First-principles data

Compound  Space group  Case  Functional  Calculated smallest direct gap [eV]  experiment
LiGaS$_2$  I$\bar{4}$2d  (110) surface plane, 8.0 Å thin film  HSE06@PBE  3.846  bulk LiGaS2 (Pna21): band gap 4.15 eV
GeS  R3m  (11$\bar{2}$0) surface plane, 3.8 Å thin film  GLLB-SC  2.551  bulk GeS (Pnma): smallest direct gap 1.6 eV (single crystal, room-temperature absorption)